crystal; symmetry; system; theory; calculated E_gap [eV]; experiment
B1 Li1 Se2; I-42d; -; MS0; 2.68; -
Ge1 Si5; P-3m1; -1% uniaxial strain along [0001]; PBEsol; 0.26; -
Sc4SbTe4; C2/m; +2% uniaxial strain along [001], other dimensions held; HISS; 0.00; -
Mg4 Pt2 Sr1 Y1; Amm2; +1% uniaxial strain along [100]; HSE06; 0.00; -
Bi2 Ca1 Sn2; R-3m; -1% biaxial strain in the (10-10) plane; HSE06; 0.00; -
Ga4 Nb3 O16 Ta1; C2; -2.4% uniaxial strain along [001]; HSE06; 4.92; -
Hg1 Na6 Sn2; C2/m; -; revTPSS; 0.00; -
Si1 Te1; Cmc2₁; +1.5% uniaxial strain along [001], other dimensions held; TASK; 1.09; unstrained Si1 Te1 (amorphous): optical gap 1.24 eV (mobility edge to mobility edge transition, pump-probe reflectivity)
1T-NbTe₂; P-3m1; -; HSE06; 0.00; NbTe2 (phase not stated): band gap 0 eV (metallic, no gap)
Ga3 Zr1; I4/mmm; -; HSE06; 0.00; -
Al1 Li1 Se2; Cm; -; DSH; 2.30; Al1 Li1 Se2 (Pna21): band gap 3.6 eV (powder, optical band gap)
InAl4BAs6; P3m1; -; r2SCAN+D3(BJ); 0.00; -